Simulation summary

triclinic HgC4F6 (space group P-1) / HSE06 / computed smallest direct band-gap energy E_g,dir: 5.27 eV
monoclinic SrLaNbVO6 (space group Pc) / HSE06 / net spin moment: 0.0 μ_B/atom
NaBF4 (space group I-4) / r2SCAN / ΔE_f: -3.1 eV/atom; vs lab value: NaBF4 (Cmcm): formation enthalpy = -1845 kJ/mol, or -3.187 eV/atom (298 K, Kubaschewski's thermochemical tables)
triclinic Ra4SrUO8 (space group P1) / r2SCAN / computed E_g: 1.9 eV
La2GeTe (space group P63/mmc) / r2SCAN / net spin moment: 0.0 μ_B/atom
monoclinic Fe6O5Cl8 (space group Cm) / r2SCAN+U / ΔE_f: -1.3 eV/atom
tetragonal Ba2FeReO6 (space group I4/mmm) / r2SCAN+U / ΔE_f: -2.5 eV/atom
tetragonal lithium tetrafluoroaurate (space group P-42c) / r2SCAN / ΔE_f: -1.8 eV/atom
MnPd2F6 (space group P2) / r2SCAN+U / ρ: 5.24 g/cm3 / signed distance to the hull of all other phases (positive above): 34 meV/atom
tetragonal Bi2GaO4Cl (space group P4mm) / a learned potential, on a structure that the potential relaxed and DFT didn't / MLIP-relaxed volume (no DFT relaxation): 21.96 Å³ per atom / MLFF formation energy E_form of the MLFF-optimised structure without DFT re-optimisation: -1.335 eV/atom / energy relative to competing phases from a machine-learning potential, on a geometry optimized with the potential but not with DFT: 247 meV/atom
orthorhombic KMn4AsSe3 (space group Amm2) / r2SCAN / μ_0M (r2SCAN): 0.00 T
CdI2-type cobalt(II) iodide / r2SCAN+U / largest atom-resolved magnetic moment: 2.63 Bohr magnetons / saturation magnetic polarisation J_s: 0.00 T / energy change from FM to the most stable non-FM ordering: -2 meV per magnetic atom
cubic LiNi2Ga (space group Fm-3m) / r2SCAN / largest atom-resolved magnetic moment: 0.20 Bohr magnetons / saturation magnetic polarisation J_s: 0.09 T / magnitude of the spin polarisation P at the Fermi energy: 38 % / energy change from FM to the most stable non-FM ordering: 5.7 meV per magnetic atom
monoclinic AgCrP2Se6 (space group C2) / r2SCAN+rVV10 / ρ: 4.96 g/cm3 / signed distance to the hull of all other phases (positive above): -42 meV/atom / E_coh: 3.38 eV/atom
orthorhombic MgTa2S4 (space group Pnnm) / r2SCAN / ρ: 6.82 g/cm3 / E_coh: 5.59 eV/atom
triclinic CrVO3F (space group P1) / r2SCAN+U / net spin moment: 0.7 μ_B/atom
tetragonal NaTaWO6 (space group I4/mmm) / r2SCAN / ρ: 6.92 g/cm3 / signed distance to the hull of all other phases (positive above): 22 meV/atom / E_coh: 6.41 eV/atom
tetragonal molybdenum pentoxide (space group I4_1/amd) / r2SCAN / net spin moment: 0.0 μ_B/atom
monoclinic Li2CoSnO4 (space group P2/m) / r2SCAN+U / ρ: 5.34 g/cm3 / signed distance to the hull of all other phases (positive above): 17 meV/atom
orthorhombic AgP3H6 (space group I2_12_12_1), start: HSE06 / GW (G0W0@HSE06) / computed E_g: 3.7 eV
PTeO3F3 (space group Cc) / DD-r2SCANH with spin-orbit coupling / difference between the lowest direct and fundamental band gaps (E_dir − E_g) in DD-r2SCANH: 0.14 eV
orthorhombic Li2Mg5B4N8 (space group I222) / HSE06 / computed E_g: 3.9 eV
hexagonal magnesium boron nitride (space group P-6m2) / r2SCANh / cell volume per atom: 12 Å³ per atom; vs lab value: Mg3BN3 (P63/mmc): volume = 12.46 Å³/atom (diffraction)
tetragonal ZrVW (space group P-4m2) / PBE / compression modulus: 177 GPa